First-principles data

* cubic zirconium oxysulfide: SCAN computed min. direct gap 3.509 eV
* In₂GaP₃ (I-4m2): GW (G0W0 from PBE) computed min. direct gap 1.502 eV
* 15R-zinc sulphide (R3m), external pressure of 3 GPa: PBE+D3(BJ) computed min. direct gap 2.366 eV; vs lab value: ZnS (sphalerite, F-43m) at ambient pressure: band gap = 3.7 eV (0 K)
* WMoO₆ (P4/mmm), external pressure of 2.5 GPa: SCAN computed min. direct gap 0.540 eV
* Ga6Se5S, sheet: HSE06@PBE computed min. direct gap 2.732 eV
* chalcopyrite cadmium germanium arsenide, (001)-plane biaxial strain: +0.75%: HSE06 computed min. direct gap 0.184 eV; vs lab value: unstrained CdGeAs2 (I-42d): band gap = 0.53 eV
* NaCl-type lithium iodide, external pressure of 1 GPa: GW (G0W0 from LDA) computed min. direct gap 6.096 eV; vs lab value: LiI (Fm-3m) at ambient pressure: band gap = 5.9 eV
* HfZrSi₂O₈ (I-4m2), external pressure of 3 GPa: HSE06@PBE computed min. direct gap 7.487 eV
* NaLiTa₂O₆ (R3), uniaxial [1-100] strain of +3%: PBE0@PBE computed min. direct gap 5.769 eV
* Cs₄H₄Se₃SO₁₆ (P1): HSE06@PBE computed min. direct gap 5.758 eV
* La₂YLuO₆ (P3m1), (0001)-plane biaxial strain: -3%: LDA computed min. direct gap 3.555 eV
* molybdenum ditelluride, two-dimensional structure: PBEsol computed min. direct gap 1.205 eV
* HfSSe (R3m), uniaxial [1-100] strain of -1.2%: LDA (remark: doubtful: the gap is so narrow that the bands may be crossed or inverted) computed min. direct gap 0.862 eV
* Na₅InS₄ (P2₁/m), +1.5% biaxial strain in (010), no Poisson relaxation: PBEsol computed min. direct gap 1.958 eV
* Cd8Se3Te5 (Pm), -3.6% uniaxial strain along [010]: HSE03 computed min. direct gap 0.784 eV
* barium antimonate (P-31m), (11-20)-plane biaxial strain: -2.4%: PBEsol computed min. direct gap 3.175 eV
* In₄Ga₂P₃As₃ (Cm), uniaxial [001] strain of +2%: r2SCAN computed min. direct gap 0.553 eV
* Pb₂SSe (R-3m), uniaxial [1-100] strain of -1%: PBE computed min. direct gap 0.445 eV; vs lab value: unstrained PbS0.5Se0.5 (alloy, Fm-3m): band gap = 0.33 eV (300 K)
* AuGaCl₄ (C2/m), external pressure of 3 GPa: HSE06@PBE computed min. direct gap 3.772 eV
* indium niobate (Cmmm), (010)-plane biaxial strain: +2.4%: PBE computed min. direct gap 1.938 eV
* hafnium diselenide (Pa-3), external pressure of 2 GPa: HSE06 computed min. direct gap 0.728 eV; vs lab value: HfSe2 (1T, P-3m1) at ambient pressure: smallest direct gap = 2.02 eV (reflectivity)
* gamma-triphosphorus pentanitride (Imm2), (001)-plane biaxial strain: -2.4%: PBE computed min. direct gap 3.166 eV
* cubic spinel zinc gallate, uniaxial [111] strain of +2%: HSE06@PBE computed min. direct gap 4.308 eV
* SrZrO2 (R3m): r2SCAN computed min. direct gap 0.840 eV
* orthorhombic BTO, uniaxial [010] strain of +1.5%: r²SCAN0 computed min. direct gap 5.296 eV; vs lab value: unstrained BaTiO3 (tetragonal, P4mm): smallest direct gap = 3.05 eV (single crystal, 298 K, from k^2 extrapolation, optical absorption edge)
* Cs₂RbGe₃I₉ (P-3m1), at the lattice parameters of Cs₂RbSn₃I₉: HSE06@PBE computed min. direct gap 1.523 eV
* MgBe₂N₂ (P-3m1): HSE06@PBE computed min. direct gap 6.536 eV
* Ba2TiSnO6 (P4/mmm), +1.6% biaxial strain in the (100) plane: PBEsol computed min. direct gap 1.978 eV
* zirconium dioxide (P4₂/nmc), external pressure of 7.5 GPa: HSE06@PBE computed min. direct gap 6.235 eV; vs lab value: ZrO2 (tetragonal, P42/nmc): smallest direct gap = 5.87 eV (film, nanostructure, 5 nm layers in Al2O3 nanolaminate, Al2O3 absorption subtracted, optical transmission and reflection)
* ZnHgBr₄, two-dimensional structure, biaxial strain ε∥ = +1.2%: HSE06@PBE computed min. direct gap 3.251 eV
* Sc₂InGaSe₆ (R3), (0001)-plane biaxial strain: +3%: PBEsol computed min. direct gap 0.877 eV
* SnGeSi₂O₈ (Pm), +1.5% biaxial strain in (001), no Poisson relaxation: HSE06@PBE computed min. direct gap 3.831 eV